Computed values

| crystal | theory | a [Å] | cell parameter along the b axis [Å] | lattice parameter c [Å] | density [g/cm³] | mean nearest-neighbour (NN) spacing [Å] | β angle of the conventional unit cell [degrees] | experiment |
|---|---|---|---|---|---|---|---|---|
| beta1-V₂H | DFT-PBEsol | 4.380 | 2.919 | 4.402 | 6.119 | 1.775 | 97.19 | a = 4.457, b = 3.002, c = 4.476 Å (powder, 300 K, on the paper's own axes) |